Simulation summary

1. Ba3NiTa2O9 (P-3m1): LDA a 5.657 angstrom, c 6.965 angstrom [observed: a = 5.755, c = 7.075 Å (1:2 ordered hexagonal perovskite)]
2. Sn2ZnNa2S6 (Fdd2): rVV10 a 13.138 angstrom, b-axis lattice constant 23.758 angstrom, c 7.256 angstrom [observed: a = 12.951, b = 23.58, c = 7.285 Å (293 K, diffraction, on the paper's own axes)]
3. triclinic silver dimolybdate: RPBE (remark: it relaxed far from the starting structure) a 7.139 angstrom, b-axis lattice constant 10.987 angstrom, c 9.576 angstrom, α 115.19 °, interaxial angle β 91.21 °, unit-cell parameter γ 121.53 ° [observed: a = 6.091, b = 7.459, c = 7.667 Å (single crystal, 150 K, single-crystal XRD, on the paper's own axes)]
4. γ'-molybdenum monocarbide (P6_3/mmc): BEEF-vdW a 3.016 angstrom, c 10.699 angstrom [observed: a = 2.932, c = 10.97 Å (γ′, hexagonal, x-ray diffraction)]